crystal; symmetry; case; experiment; functional; remark; result
SnTiPb2O6; No. 25; -; -; vdW-DF-cx; doubtful: it includes the strain energy of another functional's geometry; heat of formation -2.02 eV per atom
GaIn2N3; No. 156; +4.5% shear deformation between [1-100] and [0001]; -; DFT-LDA; -; "energy difference ΔE with respect to the unstrained lattice 4.864 meV per atom; τ 2.506 GPa"
ZrSiC2; No. 186; -; -; PET-MAD-S 1.6+D3(BJ) (machine-learned potential); -; mean atomic volume 13.3 Å³/atom
BiLa2FeO6; No. 148; -; -; DFT (PBEsol); -; net magnetization 0.49 Bohr magnetons per atom
ordered Hf0.25Zr0.75O2; No. 25; biaxially strained by +1.6% in the (100) plane; -; r2SCAN meta-GGA; -; calculated smallest valence-to-conduction band gap at the same k-point 4.706 eV
NbTa2TiO8; No. 71; pressure: 6 GPa; -; r2SCAN meta-GGA; -; mean atomic volume 11.3 Å³/atom
AlIn2N3; No. 164; -; -; DFT (PBEsol); -; calculated smallest valence-to-conduction band gap at the same k-point 0.927 eV
CdHgTe2; P3m1; -2% uniaxial strain along [11-20]; -; PBEsol+D3; without LO-TO splitting; maximum zone-center phonon frequency (no LO-TO splitting) 164 1/cm
MnVAs; No. 129; biaxially strained by +0.75% in the (100) plane; -; PET-OMat-S (machine-learned potential); -; "energy difference ΔE with respect to the unstrained lattice 0.751 meV per atom; avg. in-plane stress (+ = tension) 1.060 GPa"
δ-molybdenum mononitride; No. 186; -; -; PBE+D3(BJ); -; density of states within about 0.4 eV of the Fermi energy 0.401 states/eV per atom
EuAl2Si2; P-3m1; -; a = 4.18, c = 7.252 Å (295 K, powder X-ray diffraction); DFT (PBEsol); -; "ρ_calc 4.232 g/cm³; ⟨dNN⟩ 2.603 Å; cell parameter a 4.161 Å; c-axis lattice parameter 6.856 Å; average distance from the Eu site to its 6 nearest neighbors 2.993 Å"
Al2Y3InN6; No. 156; -; -; PET-MAD-S 1.6 (machine-learned potential); -; mean atomic volume 15.1 Å³/atom
YRb3F6; No. 139; -; volume = 20.16 Å³/atom (diffraction); MACE-MPA-0 (machine-learned potential); -; mean atomic volume 25.3 Å³/atom
ordered SnS0.5Se1.5; No. 156; (0001) in-plane biaxial strain of -2.25%, no out-of-plane cell relaxation; -; mBJ; -; electron band mass 0.33 m₀
Al6CuIrMo; No. 107; -; -; r2SCAN meta-GGA; -; density of states within about 0.2 eV of the Fermi energy 0.384 states/eV per atom
HfMoN2; P-6m2; -; -; DFT (PBE); -; heat of formation -0.87 eV per atom
MnSr2O4; No. 139; -; ordered moment = 2.42 μB (K2NiF4 type, for Mn, along c, neutron diffraction); DFT-LDA; not the ground state; maximum local spin moment 2.555 μ_B
In3Al2P2Sb3; Imm2; -; -; DFT-LDA; -; calculated smallest valence-to-conduction band gap at the same k-point 0.295 eV
ordered Mg0.75Zn0.25O; No. 221; [111] axis strained uniaxially by -3%; -; rigid-ion Morse (force field); -; "energy difference ΔE with respect to the unstrained lattice 7.090 meV per atom; uniaxial normal stress (compression negative) -7.888 GPa"
Li2AlGa2As; P3m1; +3% biaxial strain in the (10-10) plane; -; DFT (PBEsol); -; "c-axis lattice parameter 6.971 Å; ρ_calc 3.804 g/cm³; ⟨dNN⟩ 2.648 Å; shortest Li–neighbor distance in the first coordination shell 2.762 Å; longest Li bond length in the first coordination shell 3.160 Å; (10-10) out-of-plane strain -2.291 %"
InBPSb; No. 160; -; -; r2SCAN meta-GGA; -; heat of formation 0.03 eV per atom
Ni3Cu3Sn2; Pm; -; -; DFT (PBEsol); -; "shortest Sn–neighbor distance in the first coordination shell 2.617 Å; longest Sn bond length in the first coordination shell 2.733 Å"
ordered Si0.125Ge0.875; No. 25; -; -; RPBE; without LO-TO splitting; maximum zone-center phonon frequency (no LO-TO splitting) 363 1/cm
Ga2InAs3; No. 44; [001] axis strained uniaxially by +4.5%; -; GFN1-xTB (tight binding); without LO-TO splitting; maximum zone-center phonon frequency (no LO-TO splitting) 246 1/cm
LaYSc2O6; Cm; +1% biaxial strain in the (001) plane; -; DFT-LDA; -; "cell parameter a 13.33 Å; length of lattice vector b 3.456 Å; c-axis lattice parameter 6.285 Å; ρ_calc 5.385 g/cm³; ⟨dNN⟩ 2.082 Å; shortest Sc–neighbor distance in the first coordination shell 1.972 Å"
ordered W0.5Mo0.5Te2; No. 164; -; -; rev-vdW-DF2; -; electron band mass 0.49 m₀
InBi; P63/mmc; -; -; DFT-LDA; -; "density of states within about 0.2 eV of the Fermi energy 0.586 states/eV per atom; average electron speed at the Fermi level 8.501 10⁵ m/s; energy relative to the P4/nmm phase 62.97 meV per atom"
bcc cobalt; -; -; Co (Im-3m): ordered moment = 1.7 μB (film, for Co); MS2; -; "density of states within about 0.2 eV of the Fermi energy 0.860 states/eV per atom; average electron speed at the Fermi level 5.237 10⁵ m/s; spin polarisation near the Fermi level -66.89 %; maximum local spin moment 1.907 μ_B"
zircon-type scandium phosphate; No. 141; +1.5% uniaxial deformation along [110], cell otherwise fixed; -; DFT (PBEsol); -; "⟨dNN⟩ 1.652 Å; shortest O–neighbor distance in the first coordination shell 1.548 Å; longest O bond length in the first coordination shell 1.548 Å"
MoTiN2; No. 164; P-3m1 configuration, 25% heteroatomic pairs; -; r2SCAN meta-GGA; doubtful: it includes the strain energy of another functional's geometry; energy difference ΔE with respect to the Cc ordered configuration 1.141 meV per atom
ordered PtSi0.25Sn0.75; No. 6; -; -; PET-MAD-S 1.6 (machine-learned potential); -; lowest zone-center optical phonon frequency (negative if imaginary) 38.54 1/cm
MgAu3; No. 221; -; -; revPBE; -; "density of states within about 0.2 eV of the Fermi energy 0.315 states/eV per atom; average electron speed at the Fermi level 10.47 10⁵ m/s"